Computed values

GGA-PBEsol gives Nb2Ta2HfC5 (Cm) (biaxially strained by +0.8% in the (001) plane) a volume of 11.3 Å³/atom. GGA-PBEsol predicts that Co2Al (P-3m1) has a volume of 11.1 Å³/atom. PBE+D3(BJ) predicts that GaIn2Te2S2 (Pm) (+1% [100] uniaxial strain) has a volume of 28.4 Å³/atom. PBE+U predicts that Y2EuS4 (I-42d) has a volume of 21.9 Å³/atom. DFT-LDA predicts that H2O (P42nm) (+1.2% uniaxial strain along [001]) has a volume of 5.3 Å³/atom. Experimentally, unstrained H2O (R-3) has a volume of 8.32 Å³/atom (diffraction). PET-MAD-S 1.6 (machine-learned potential) gives ordered Zr0.5Ti0.5O2 (Pmma) a volume of 12.9 Å³/atom. rSCAN predicts that Ru4CSi3 (R3) has a volume of 12.6 Å³/atom. PET-MAD-S 1.6 (machine-learned potential) gives AgInCuSn (Pm) (at 6 GPa) a volume of 18.4 Å³/atom. GGA-PBEsol predicts that ordered Sn0.125Si0.875C (R3m) has a volume of 11.0 Å³/atom. GGA-PBEsol gives ordered Hf0.25Zr0.75N (P4/mmm) a volume of 11.7 Å³/atom. GFN1-xTB (tight binding) gives wurtzite CuI (P63mc) (+1% [0001] uniaxial strain) a volume of 29.8 Å³/atom. Measurements on unstrained CuI (P63mc) find a volume of 28.51 Å³/atom (diffraction). DFT-LDA predicts that InAg3 (P-3m1) (biaxially strained by -1.2% in the (0001) plane) has a volume of 17.3 Å³/atom. Measurements on unstrained InAg3 (Pm-3m) find a volume of 17.79 Å³/atom (diffraction). r2SCAN+D3(BJ) gives TaAlBa2O6 (Fm-3m) (R-3 before relaxation) a volume of 12.6 Å³/atom. GGA-PBE predicts that K6OBr4 (R-3c) has a volume of 34.3 Å³/atom. GGA-PBE predicts that Lu2CsCAs (P4mm) has a volume of 33.2 Å³/atom. GGA-PBE gives Ir2MgO4 (Fd-3m) (biaxially strained by +3% in the (001) plane) a volume of 12.2 Å³/atom. r2SCAN meta-GGA gives α-Li2O (pressurized to 1.5 GPa) a volume of 7.8 Å³/atom. Experiment gives Li2O (Fm-3m) at ambient pressure a volume of 8.19 Å³/atom (diffraction). PET-MAD-S 1.6 (machine-learned potential) gives ordered Si2.5Ge0.5N4 (Pm) (-1.5% [100] uniaxial strain) a volume of 10.6 Å³/atom. SevenNet-0 (machine-learned potential) gives VCuKN2 (P-4m2) (+1% [110] uniaxial strain) a volume of 15.3 Å³/atom. GGA-PBE gives ZrCo2Si2 (I4/mmm) (-1.5% [001] uniaxial strain) a volume of 13.5 Å³/atom. GGA-PBEsol gives Mn2CsP2 (I4/mmm) (biaxially strained by -1.6% in the (001) plane) a volume of 20.0 Å³/atom. Experiment gives unstrained Mn2CsP2 (I4/mmm) a volume of 23.87 Å³/atom (diffraction). rev-vdW-DF2 gives WMoTa2S8 (P3m1) a volume of 18.6 Å³/atom. GFN1-xTB (tight binding) gives GeBi4Te7 (P-3m1) (-1.5% uniaxial strain along [1-100]) a volume of 28.8 Å³/atom. GGA-PBEsol predicts that ordered LiTa0.5Nb0.5O3 (C2) has a volume of 11.9 Å³/atom. SevenNet-0 (machine-learned potential) gives stannite Cu2ZnGeS4 (I-42m) a volume of 19.1 Å³/atom. GGA-PBE predicts that SnPbCa2O6 (C2/m) has a volume of 13.8 Å³/atom. PBE+D3(BJ) gives Sn2NbHfS8 (Cm) (biaxially strained by +1% in the (100) plane) a volume of 22.0 Å³/atom. GGA-PBEsol predicts that Hf3Ru3As2P (P-6) has a volume of 15.5 Å³/atom. PBE+U predicts that BiMnLiF6 (P321) has a volume of 14.4 Å³/atom. GGA-PBEsol gives ordered Ga1.5Al0.5O3 (Cm) (+1% [010] uniaxial strain) a volume of 10.4 Å³/atom. optB88-vdW gives TaSnSe4 (P-3m1) (-1.5% biaxial strain in the (0001) plane) a volume of 24.6 Å³/atom. GFN1-xTB (tight binding) predicts that SnSi2Ge3 (P3m1) (-1% [1-100] uniaxial strain) has a volume of 24.8 Å³/atom.